Computed values

CAM-B3LYP gives MgHg2S3 in #9 (-1.2% uniaxial strain along [010]) a computed VBM–CBM gap of 4.21 eV. LDA predicts that Sn3Te4 in #166 (+1.5% biaxial strain in the (0001) plane) has a density of states within about 0.2 eV of the Fermi energy of 0.321 states/eV per atom, a strain energy per atom of 3.168 meV per atom and an average in-plane normal stress (+ tensile, − compressive) of 1.039 GPa. MACE-MPA-0 (machine-learned potential) gives BaPbTa2O6 in #123 (+2% biaxial strain in the (001) plane, other dimensions held) a strain energy per atom of 13.17 meV per atom and an average in-plane normal stress (+ tensile, − compressive) of 7.183 GPa. r2SCAN predicts that ordered Hf0.5Zr0.5O2 in #65 has a computed direct band gap of 4.142 eV. HSE06 gives Na2InBiCl6 in R3 a computed direct band gap of 3.935 eV and an orientationally averaged effective hole mass (harmonic average) of 1.139 m_0. HSEsol gives WRu6Si5 in Cmmm a computed VBM–CBM gap of 0.00 eV. SevenNet-0 (machine-learned potential) predicts that Nb2V3Mo in #166 has a C44 of 35.99 GPa, a Hill-averaged Poisson ratio of 0.409, an aggregate compressional wave velocity VP of 5.671 km/s, an aggregate shear-wave velocity VS of 2.224 km/s and a ΘD (elastic) of 299.8 K. MS-B86bl gives ZrVS3Se in #6 (-0.75% uniaxial strain along [010]) a net magnetization of 0.17 μ_B/atom. revTPSS predicts that Mg2AlNbO6 in #225 has an electron effective mass of 0.30 m_0. rev-vdW-DF2 gives BTe in Fmm2 a mean atomic volume of 21.1 A^3/atom. PBEsol predicts that Ba2SrScO6 in #225 (at 4 GPa) has a mean atomic volume of 15.8 A^3/atom. r2SCAN predicts that CaAgAsS4 in #82 (remark: doubtful) has an orientationally averaged effective hole mass (harmonic average) of 3.567 m_0. r²SCAN+rVV10 predicts that CoNi4 in #139 has a formation energy from the elements of -0.01 eV atom⁻¹. PBE0 predicts that GaAlBSb3 in #8 (P1 order with 57% unlike pairs) has a computed VBM–CBM gap of 1.35 eV. HSE06 predicts that ScRhGa in Pnma (on the lattice of ScRhSi) has a computed VBM–CBM gap of 0.00 eV. PET-OMat-S+D3(BJ) (machine-learned potential) gives C17H22B10 in #2 a mean atomic volume of 9.1 A^3/atom. In experiments on C17H22B10 (P-1), the volume is 9.63 Å³/atom (293 K, diffraction). PBEsol predicts that Hf2WAl2Ga in #12 (+2.25% shear strain between [001] and [010]) has a computed VBM–CBM gap of 0.00 eV. MS-B86bl predicts that Hf3Co2Ag3 in #189 has a density of states within about 0.2 eV of the Fermi energy of 0.596 states/eV per atom. HSE06 gives ZrNiSi2 in #31 a mean atomic volume of 14.2 A^3/atom. LDA predicts that Ag4Mg5Tl in #123 has a density of states within about 0.2 eV of the Fermi energy of 0.287 states/eV per atom. Stillinger-Weber (force field) predicts that HgZn6Se7 in #160 (remark: without LO-TO splitting) has a highest optical phonon frequency at Γ of 334 cm⁻¹. r2SCAN gives Y8AlSb3Te4 in #166 a formation energy from the elements of -1.39 eV atom⁻¹. HISS predicts that CaIrAlSn in #36 (at 2 GPa) has a computed VBM–CBM gap of 0.00 eV. TM predicts that Au5Zn in P-62m has a density of states within about 0.2 eV of the Fermi energy of 0.276 states/eV per atom.